Calculated properties

LiNbO3-type lithium metatantalate, Sb dopant on a Li site, 1-in-14 replacement by GGA-PBEsol => theoretical widest gap near the Fermi level 2.365 eV, theoretical gap between filled and empty levels 0.000 eV; vs observed: undoped LiTaO3 (near-stoichiometric ferroelectric LiTaO3, R3c): optical gap = 4.7 eV (UV-visible-NIR absorption)
RbSnSe₂S in P-1 by HSE => theoretical widest gap near the Fermi level 2.093 eV, theoretical gap between filled and empty levels 2.093 eV
Ba₂InSbSe₅ in P2₁ by HSE => theoretical widest gap near the Fermi level 1.492 eV, theoretical gap between filled and empty levels 1.492 eV; vs observed: Ba2InSbSe5 (Cmc21): optical gap = 1.92 eV (at an unstated temperature)
CaAsSe3 in P1, Sr substituting for Ca (next to 7 Se), 25% Sr by HSE => theoretical widest gap near the Fermi level 1.907 eV, theoretical gap between filled and empty levels 1.907 eV